First-principles data

PET-OMat-S (machine-learned potential) predicts that intermetallic SrLaPt₂Zn₂ (P3̄m1, #164) has a volume of 23.5 Å³ per atom.
r²SCAN gives intermetallic NbRh (P4/mmm, #123) (ε_biax = -0.8% in the (100) plane) a volume of 15.5 Å³ per atom. Experimentally, unstrained NbRh (P4/mmm) has a volume of 15.38 Å³/atom (diffraction).
GGA-PBEsol predicts that YC3O6H3 (R3m) has a volume of 9.3 Å³ per atom.
PET-MAD-S 1.6+D3(BJ) (machine-learned potential) predicts that Cs₂H₂FCl₃ (Fmm2, #42) has a volume of 27.1 Å³ per atom.
HSE06 predicts that intermetallic TiPt₅ (Cmmm, #65) has a volume of 15.0 Å³ per atom.
r2SCAN+D3(BJ)+SOC gives Hf₄InB₂P (P6̄m2, #187) a volume of 17.3 Å³ per atom.
optB88-vdW gives intermetallic CrMoNi₈ (P4/m, #83) a volume of 11.2 Å³ per atom.
GAM predicts that intermetallic Sr₈Pt₂PdAu (P1̄, #2) has a volume of 41.1 Å³ per atom.
rigid-ion Morse (force field) predicts that TiO2 (P3221) has a volume of 19.2 Å³ per atom. Measurements on TiO2 (P42/mnm) find a volume of 10.39 Å³/atom (diffraction).
PET-OMat-S (machine-learned potential) predicts that intermetallic CoAuBi₃ (P2₁/m, #11) (ε_biax = +2% in the (001) plane) has a volume of 25.8 Å³ per atom.
r²SCAN gives RuZn2Ga (P63/mmc) a volume of 15.2 Å³ per atom.
PET-OMat-S (machine-learned potential) gives ScInGeAl (P1̄, #2) a volume of 19.6 Å³ per atom.
LDA predicts that CaIrNiP2 (I-4m2) has a volume of 14.6 Å³ per atom.
GGA-PBEsol predicts that iron monoaluminide (Imma, #74) (at 2 GPa) has a volume of 12.0 Å³ per atom. In experiments on FeAl (Pm-3m) at ambient pressure, the volume is 12.32 Å³/atom (diffraction).
HISS predicts that intermetallic Ba₄Cd (P1̄, #2) has a volume of 55.5 Å³ per atom.
EAM (force field) gives intermetallic TiPt₈ (I4/mmm, #139) a volume of 15.2 Å³ per atom. Measurements on it find a volume of 14.96 Å³/atom (diffraction).